When TaGeNi12Ga2 (I4/mmm) is calculated with GGA-PBEsol, the volume is 11.2 Å³/atom. We ran LDA on a free-standing 2D crystal of I<sub>2</sub>Pb (under an in-plane biaxial strain of -1%) and found that its electron affinity is 3.81 eV. When orthorhombic CuO<sub>3</sub>Si (Pmma) (-1.6% equibiaxial strain in (001)) is calculated with rev-vdW-DF2 (remark: not the ground state), the volume is 11.5 Å³/atom. In experiments on unstrained CuO3Si (R-3), the volume is 15.50 Å³/atom (diffraction). When WNb2ReSe8 (Pmm2) is calculated with BEEF-vdW, the volume is 22.7 Å³/atom.